| Formula | Space group | Case | Theory | Result | measured |
|---|---|---|---|---|---|
| HfTiO4 | Pmn21 | +0.75% biaxial strain in the (001) plane | PBE | strain energy 0.642 meV per atom; mean in-plane normal stress in the tension-positive convention 0.729 GPa | - |
| ZnTiNiO4 | Imma | - | PBE | volumetric mass density 5.169 g/cm3; mean NN distance 1.985 angstrom; a-axis lattice constant 5.962 angstrom; b 6.009 angstrom; c-axis length 8.463 angstrom; mean distance between the titanium site and the 6 closest atoms 1.988 angstrom | - |
| beta-cristobalite-type germanium oxide | I-42d | - | PBEsol | calculated Eg^dir 4.018 eV | GeO2 (rutile, P42/mnm): band gap 4.68 eV (10 K, optical absorption) |
| zinc-blende gallium bismide | - | - | PBE | mean density of states in a window of roughly ±0.2 eV centred on EF 0.090 states/eV per atom; GH 20.11 GPa; VRH-averaged elastic modulus E 50.83 GPa; C11 54.06 GPa; C12 26.75 GPa; C44 26.07 GPa | - |